DFT-PBEsol run on ordered Hf0.5Ti0.5O2 (space group Pmc2_1, orthorhombic), neutral Hf vacancy, 24-atom simulation cell, with respect to the elemental phases finished: energy of formation = 14.8 eV
DFT-PBEsol run on ordered In0.5Al0.5As0.5Sb0.5 (space group R3m, rhombohedral), Se on the As site, Se doping level: 25% finished: density of states N(E) averaged over approximately EF ± 0.4 eV = 0.421 states/eV per atom
mBJ run on ordered Mg0.25Zn0.75O (space group P3m1, trigonal) finished: calculated widest band gap in the vicinity of the Fermi level = 2.913 eV, calculated gap between the highest occupied and lowest unoccupied levels = 2.913 eV [measured: Mg0.25Zn0.75O (alloy, wurtzite, P63mc): band gap = 3.8 eV (film, 300 K, optical absorption)]
DFT-r2SCAN run on BaPtSi3 (space group I4mm, tetragonal), (100) slab, 8.8-Å-thick slab finished: calculated band gap = 0.0 eV [measured: bulk BaPtSi3 (I4mm): band gap = 0 eV (a metal, no gap)]
DFT-PBEsol run on Ta2Nb2V2C5N (space group Pm, monoclinic) finished: volumetric mass density = 9.215 g/cc, mean nearest-neighbour (NN) spacing = 2.077 Å, unit cell dimension a = 5.032 Å, b-axis length = 5.828 Å, c-axis length = 5.040 Å, β (conventional cell) = 118.1 °
DFT-PBE run on InGa2As3 (space group I-4m2) finished: bulk modulus K = 56 GPa
DFT-PBEsol run on WRuO4 (space group Cmmm, orthorhombic), (100) slab, 13.5-Å-thick slab finished: vacuum work function = 5.6 eV
DFT-PBEsol run on NiAu (space group R-3m, rhombohedral) (remark: doubtful: it includes the strain energy of another functional's geometry) finished: enthalpy of formation = 0.2 eV per atom
DFT (LDA) run on Ni2GeO4 (space group I4_1/amd, tetragonal) finished: maximum local spin moment = 1.527 μ_B [measured: Ni2GeO4 (spinel, Fd-3m): ordered moment = 2.2 μB (for Ni, neutron diffraction)]
DFT-r2SCAN run on Li2PtSb (space group F-43m, cubic), (110) slab, 18.0-Å-thick slab finished: γ_surf = 0.7 J/m²
HSE03 run on Li3MnO2F2 (space group Cmmm, orthorhombic), Ni on the Mn site, 1 of 4 replaced (remark: doubtful) finished: calculated widest band gap in the vicinity of the Fermi level = 2.552 eV
rev-vdW-DF2 run on Cs2YAgF6 (space group Fm-3m), (110) surface, 6.6 Å film finished: ionization energy = 6.4 eV
DFT-PBEsol run on ordered Ga0.5Al1.5S3 (space group Cm, monoclinic) finished: volume per atom = 19 Å³ per atom
MACE-MPA-0 (machine-learned potential) run on rock-salt SnSe, neutral Se-on-Sn antisite, 32-atom host supercell, Se-rich regime finished: energy of formation = 1.1 eV
DFT-r2SCAN run on α-WB (space group I41/amd), (110) surface, 6.7 Å film finished: vacuum work function = 4.7 eV
DFT-PBEsol run on ordered Sc0.5Ga0.25Al0.25N (space group P4/mmm, tetragonal) finished: calculated direct band gap = 0.706 eV